Q: What does DFT-HSE06 give for monoclinic Hf2InTe4 (No. 10)?
A: The heat of formation is -0.81 eV atom⁻¹.

Q: What does DFT-PBEsol give for Al7PAs6 (R3m)?
A: The computed energy gap is 1.28 eV.

Task: estimate the DFT (LDA) result for In7GaSb8 (P-4m2).
Answer: V/N 33.0 Å^3/atom

Task: estimate the DFT-PBEsol result for orthorhombic Cu2BiBSe4 (No. 40).
Answer: V/N 21.5 Å^3/atom

Q: What does sX-LDA give for monoclinic Ga2Al3AsSb4 (No. 8) (uniaxially strained by +2% along [010], zero transverse strain)?
A: The computed direct band gap is 0.721 eV.

Task: estimate the TASK result for hexagonal UPdSn (No. 191).
Answer: DOS near E_F (about ±0.2 eV) 0.846 states/eV per atom

Task: estimate the DFT-r2SCAN result for hexagonal Y2SnC (No. 194).
Answer: elastic stiffness c33 173.7 GPa, elastic stiffness c44 53.93 GPa, Voigt-Reuss-Hill Poisson ratio ν_VRH 0.232, longitudinal acoustic velocity (polycrystalline average) 5.252 km/s, polycrystalline shear wave velocity 3.103 km/s and Debye temperature (elastic) 362.6 K

Task: estimate the DFT-r2SCAN result for Y2Pd3ZnSi4 (P-4m2) (-1% biaxial strain in the (001) plane) (remark: doubtful).
Answer: elastic strain energy 0.388 meV/atom

Q: What does DFT-r2SCAN give for NiFe3O6 (Cmmm) (-3% uniaxial strain along [001])?
A: The V/N is 10.1 Å^3/atom.

Q: What does MACE-MPA-0 (machine-learned potential) give for tetragonal BaAuZn2Ga (No. 107) (remark: without LO-TO splitting)?
A: The ω_max(Γ) is 142 cm^-1.

Task: estimate the DFT-PBEsol result for tetragonal CrRh2Ni9 (No. 123).
Answer: calculated density 9.876 g/cm3, mean nearest-neighbor separation 2.473 Å, a 3.532 Å, lattice constant c 10.59 Å and average distance from the Rh site to its 12 nearest neighbors 2.514 Å

Q: What does vdW-DF2 give for trigonal Ga4Al2PSb5 (No. 156)?
A: The V/N is 30.8 Å^3/atom.

Task: estimate the PBEsol+D3(BJ) result for tetragonal LiAgB2S4 (No. 82).
Answer: CBM effective mass 0.44 mₑ

Task: estimate the PET-MAD-S 1.6 (machine-learned potential) result for Pb2Cd2SeTe3 (Pmm2) (remark: without LO-TO splitting).
Answer: ω_max(Γ) 123 cm^-1

Task: estimate the DFT-HSE06 result for rhombohedral MgPb3S4 (No. 166).
Answer: computed direct band gap 1.201 eV

Task: estimate the M06 result for Al2SSe2 (I41md) (at 1 GPa).
Answer: computed energy gap 4.19 eV

Task: estimate the r²SCAN+D3(BJ) result for hcp Al (P63/mmc).
Answer: DOS near E_F (about ±0.2 eV) 0.384 states/eV per atom and mean carrier speed at the Fermi energy 14.99 10⁵ m/s

Q: What does DFT-HSE06 give for MoP2 (Cmc21) (+0.75% uniaxial strain along [100])?
A: The DOS near E_F (about ±0.2 eV) is 0.121 states/eV per atom, the elastic strain energy is 0.846 meV/atom and the applied uniaxial stress (σ > 0 for tension) is 2.354 GPa.

Task: estimate the PET-OMat-S (machine-learned potential) result for Co4In3Sn2Sb (P3m1).
Answer: polycrystalline shear modulus in the Voigt-Reuss-Hill approximation 26.46 GPa, aggregate Young's modulus Y (VRH) 71.85 GPa, elastic stiffness c11 106.9 GPa, elastic stiffness c12 63.80 GPa, elastic stiffness c13 80.16 GPa and elastic stiffness c33 95.27 GPa

Task: estimate the PET-OMat-S (machine-learned potential) result for tetragonal AgGaTe2 (No. 115).
Answer: incompressibility 40 GPa
In experiments on AgGaTe2 (I-42d), the bulk modulus is 41.21 GPa (powder).

Q: What does DFT (LDA) give for orthorhombic VRhCoNi (No. 47)?
A: The DOS near E_F (about ±0.2 eV) is 0.784 states/eV per atom, the mean carrier speed at the Fermi energy is 2.536 10⁵ m/s, the spin polarisation of the electronic states near the Fermi level is -16.38 % and the largest on-site spin moment is 0.486 Bohr magnetons.

Q: What does LAK give for orthorhombic Sr3ZrTi2O9 (No. 65) (at 6 GPa)?
A: The m_h* (harmonic average over directions) is 1.375 mₑ.

Task: estimate the PET-OMat-S (machine-learned potential) result for monoclinic SbGa3N4 (No. 8).
Answer: heat of formation -0.03 eV atom⁻¹

Task: estimate the DFT-PBEsol result for orthorhombic NaTlAu2I4 (No. 23).
Answer: V/N 35.0 Å^3/atom

Q: What does DFT-PBEsol give for tetragonal Co4PtCu4 (No. 139)?
A: The V/N is 11.4 Å^3/atom.

Task: estimate the DFT-PBEsol result for cubic Cs2GeF6 (No. 225).
Answer: heat of formation -2.81 eV atom⁻¹

Task: estimate the DFT-PBEsol result for tetragonal TaCoNi2 (No. 123).
Answer: heat of formation -0.35 eV atom⁻¹

Q: What does DFT-HSE06 give for rhombohedral BiSbAs2 (No. 160) (remark: doubtful: it includes the strain energy of another functional's geometry)?
A: The heat of formation is 0.02 eV atom⁻¹.

Q: What does DFT-PBEsol give for hexagonal K2AgCuTe2 (No. 187)?
A: The incompressibility is 30 GPa.

Task: estimate the PET-OMAD-S (machine-learned potential) result for Sc2TiNbGe2 (P-4m2) (-1.5% biaxial strain in the (001) plane).
Answer: V/N 17.9 Å^3/atom

Q: What does HSE06+D3(BJ) give for Sr2TeCl2 (P-3m1) (remark: doubtful)?
A: The m_h* (harmonic average over directions) is 0.755 mₑ.

Task: estimate the DFT (LDA) result for cubic RhBiSe (No. 198).
Answer: computed direct band gap 0.702 eV